Computed values

Q: What does PET-OMat-S (machine-learned potential) give for CoPd3Si8 in R-3m (remark: doubtful: it relaxed to a cell whose proportions differ from the given one's by over 8%)?
A: The bulk modulus is 132 GPa.

Q: What does r²SCAN+rVV10 give for SnCdS2 in P4/mmm?
A: The bulk modulus is 71 GPa.

Task: estimate the r²SCAN result for Rb2PtC2 in P-3m1.
Answer: bulk modulus 40 GPa

Q: What does MACE-MPA-0 (machine-learned potential) give for V3GaO6 in R3 (remark: doubtful)?
A: The bulk modulus is 38 GPa.

In the lab, C (Fd-3m) shows a bulk modulus of 420 GPa (diamond, single crystal).
Q: What does GGA-PBEsol give for diamond (C)?
A: The bulk modulus is 451 GPa.

Q: What does PET-OMat-S+D3(BJ) (machine-learned potential) give for In2SeS in P-6m2?
A: The bulk modulus is 28 GPa.

In experiments on WN (P-6m2), the bulk modulus is 342 GPa (powder, hydrostatic volume compression).
Task: estimate the GGA-PBEsol result for WN in P63mc.
Answer: bulk modulus 322 GPa

Task: estimate the GGA-PBEsol result for MgCoO2 in Pmn21 (remark: not the ground state).
Answer: bulk modulus 123 GPa

Q: What does PET-OMAD-S (machine-learned potential) give for CuAlSiSe4 in Aem2?
A: The bulk modulus is 43 GPa.

Task: estimate the r²SCAN+D4 result for MgHgTe2 in P3m1.
Answer: bulk modulus 40 GPa

Task: estimate the SevenNet-l3i5 (machine-learned potential) result for Ru2GeSi in P21.
Answer: bulk modulus 144 GPa

Q: What does PET-OMat-S (machine-learned potential) give for CoAl2 in P-3m1?
A: The bulk modulus is 116 GPa.

Task: estimate the GGA-PBE result for TaRuCu2 in P4/mmm.
Answer: bulk modulus 200 GPa

Task: estimate the MACE-MPA-0 (machine-learned potential) result for CdNiO2 in R-3m.
Answer: bulk modulus 176 GPa

Q: What does GGA-PBE give for zinc-blende SiGe in F-43m?
A: The bulk modulus is 74 GPa.

Task: estimate the GFN1-xTB (tight binding) result for Ga5AlAs5P in P3m1.
Answer: bulk modulus 49 GPa

Q: What does MACE-MPA-0 (machine-learned potential) give for CdZnSiO4 in Imma?
A: The bulk modulus is 159 GPa.

Task: estimate the PET-OMat-S (machine-learned potential) result for WSi3O8 in C2/m.
Answer: bulk modulus 269 GPa

Task: estimate the r²SCAN+SOC result for TaZn2 in Fd-3m.
Answer: bulk modulus 169 GPa

Task: estimate the PET-OMat-S (machine-learned potential) result for HfTiN2 in P-3m1.
Answer: bulk modulus 232 GPa

Task: estimate the GGA-PBEsol result for FeCo2Si in Fm-3m.
Answer: bulk modulus 232 GPa

Task: estimate the SevenNet-0 (machine-learned potential) result for YGaAl2O6 in R3.
Answer: bulk modulus 176 GPa

Task: estimate the MACE-MPA-0 (machine-learned potential) result for ScSn2TaO6 in Amm2.
Answer: bulk modulus 91 GPa

Q: What does GFN1-xTB (tight binding) give for InAl2P3 in P3m1?
A: The bulk modulus is 69 GPa.